{"compound": "YCuSTe", "space_group": "P21/c", "method": "HSE", "closest atom–atom distance [Å]": 2.298}
{"compound": "BaSr3Ir2O8", "space_group": "Amm2", "method": "SevenNet-l3i5 (machine-learned potential)", "formation energy from the elements [eV per atom]": -1.9}
{"compound": "monoclinic Pd₉Te₁₆N₂", "space_group": "C2/m", "system": "closely spaced impurity pair", "method": "HISS", "density of states N(E) averaged over approximately EF ± 0.4 eV [states/eV per atom]": 0.345}
{"compound": "trigonal Co₇Pd₂Ni₅", "space_group": "P3m1", "method": "r²SCAN", "cell parameter a [Å]": 2.536, "unit cell dimension c [Å]": 28.62}
{"compound": "rhombohedral GeAs₂Te₄", "space_group": "R-3m", "system": "Sb_Ge defect, site fraction 1/4", "method": "optB88-vdW", "remark": "doubtful: it includes the strain energy of another functional's geometry", "substitution energy E_sub [eV]": 0.4}
{"compound": "Ge₃C", "system": "(11-20)-oriented film, ~7 Å slab cut parallel to {110} of the cubic parent structure, with Sn occupying the outermost Ge sites", "method": "r²SCAN", "E_vac − EF [eV]": 4.4}
{"compound": "hexagonal TiGe₂", "space_group": "P6₂22", "method": "GGA-PBEsol", "atomic volume [Å3/atom]": 15, "experiment": "TiGe2 (Fddd): volume 15.97 Å³/atom (diffraction)"}
{"compound": "Pd3Te4", "space_group": "C2/m", "method": "rVV10", "density of states N(E) averaged over approximately EF ± 0.4 eV [states/eV per atom]": 0.486}
{"compound": "SnGe7Se7Te", "space_group": "Pmm2", "system": "neutral Se interstitial, 32-atom cell, from the pure elements", "method": "revTPSS", "remark": "doubtful: it includes the strain energy of another functional's geometry", "E_form [eV]": 1.6}
{"compound": "tetragonal CaHfIr(100)", "space_group": "P4/nmm", "system": "4.5 Å thick film", "method": "vdW-DF-C09", "remark": "doubtful", "density of states N(E) averaged over approximately EF ± 0.2 eV [states/eV per atom]": 0.767}
{"compound": "tetragonal SrAgO₂", "space_group": "P4/mmm", "system": "V_Sr⁰ defect, periodic cell with 32 atoms", "method": "GGA-PBEsol", "density of states N(E) averaged over approximately EF ± 0.4 eV [states/eV per atom]": 0.312}
{"compound": "monoclinic CsRbIn₂O₂", "space_group": "Cm", "method": "r²SCAN+D3(BJ)-ATM", "atomic volume [Å3/atom]": 26}
{"compound": "CrPdAg2", "space_group": "P4/mmm", "method": "DFT-LDA", "total magnetic moment per atom [Bohr magnetons per atom]": 1.1}
{"compound": "hexagonal ZrCuAl(10-10)", "space_group": "P-62m", "system": "5.7 Å thick film", "method": "r²SCAN", "γ_surf [J/m²]": 2.2}
{"compound": "IrPdGe2", "space_group": "Pmn21", "system": "(100) surface, 10.9 Å film", "method": "vdW-DF3-opt2", "E_vac − EF [eV]": 4.9}
{"compound": "monoclinic SnPb₅S₃Te₂Se", "space_group": "Cm", "method": "HSE", "median energy of optical transitions [eV]": 2.934}
{"compound": "rhombohedral YAlCO", "space_group": "R-3m", "system": "V_Al⁰ defect, 32-atom supercell, referenced to the pure elements", "method": "PET-OMat-S (machine-learned potential)", "E_form [eV]": 5.5}
{"compound": "tetragonal Sc₄FeAl₃", "space_group": "P4/mmm", "method": "SevenNet-0 (machine-learned potential)", "compression modulus [GPa]": 84}
{"compound": "Sr3PdSn3Bi2", "space_group": "P-62m", "method": "WC", "density of states N(E) averaged over approximately EF ± 0.2 eV [states/eV per atom]": 0.486}
{"compound": "SrSi6", "space_group": "Cmcm", "system": "Ni substituting for Si (site 2 of 3), 1 in 36", "method": "DFT-LDA", "density of states N(E) averaged over approximately EF ± 0.4 eV [states/eV per atom]": 0.311}
{"compound": "orthorhombic Rb₄Zn₂PbSn", "space_group": "Amm2", "method": "DSH", "calculated widest gap in the density of states around EF [eV]": 0.878, "calculated E_LUMO − E_HOMO [eV]": 0.878}
{"compound": "tetragonal Cs₂SeF₂Cl₄", "space_group": "I4/mmm", "system": "Clᵢ⁰ defect, periodic cell with 36 atoms", "method": "r²SCAN+D4", "total spin moment per cell [μB]": 1, "highest spin moment of any atom [μB]": 0.498}
{"compound": "Ru2Co2NiAl5", "space_group": "R-3m", "system": "(11-20) surface, 8.2 Å film", "method": "HSE", "density of states N(E) averaged over approximately EF ± 0.2 eV [states/eV per atom]": 0.350}
{"compound": "hexagonal Y₃IrPd₂Al₃", "space_group": "P-62m", "method": "GGA-PBEsol", "remark": "without LO-TO splitting", "highest-frequency Γ mode without LO–TO splitting [1/cm]": 324}